Computed values

We ran HSE06 on hexagonal La2PdAgGe2 (P-6m2, hexagonal) (remark: doubtful: it includes the strain energy of another functional's geometry) and found that its formation energy from the elements is -0.89 eV per atom.
When hexagonal Ca6AuSb2 (P-62m, hexagonal) is calculated with HSE06 (remark: doubtful: it includes the strain energy of another functional's geometry), the formation energy from the elements is -0.84 eV per atom.
When rhombohedral Ag3AuSe2 (R32, rhombohedral) is calculated with LDA (remark: doubtful: it includes the strain energy of another functional's geometry), the formation energy from the elements is 0.07 eV per atom. Experiment gives Ag3AuSe2 (I4132) a formation enthalpy of -77 kJ/mol (at 298 K, by galvanic cell measurements).
We ran PBEsol on orthorhombic WPt3 (Pmmn, orthorhombic) and found that its formation energy from the elements is -0.31 eV per atom.
When triclinic CsCN4O2 (P-1, triclinic) is calculated with MACE-MPA-0+D3(BJ) (machine-learned potential), the formation energy from the elements is -0.43 eV per atom.
When orthorhombic Nb3C (Pmmn, orthorhombic) is calculated with PET-MAD-S 1.6 (machine-learned potential), the formation energy from the elements is -0.38 eV per atom.
When HfTi3C2N2 (P4mm) is calculated with r2SCAN+SOC (remark: doubtful: it includes the strain energy of another functional's geometry), the formation energy from the elements is -1.48 eV per atom.
We ran r²SCAN on Ba2Zn3In4Sn (P-4m2) and found that its formation energy from the elements is -0.42 eV per atom.
When orthorhombic RbAg2Cl3 (Immm, orthorhombic) is calculated with r2SCAN+D3(BJ), the formation energy from the elements is -1.19 eV per atom.
When triclinic Zn3CdGa2N2O4 (P1, triclinic) is calculated with r²SCAN, the formation energy from the elements is -1.24 eV per atom.
When HfTa4Si3 (I4/mcm) is calculated with OFR2 (remark: doubtful: it includes the strain energy of another functional's geometry), the formation energy from the elements is -0.53 eV per atom.
When hexagonal YHfPt4Ga2 (P-6m2, hexagonal) is calculated with PBEsol, the formation energy from the elements is -1.02 eV per atom.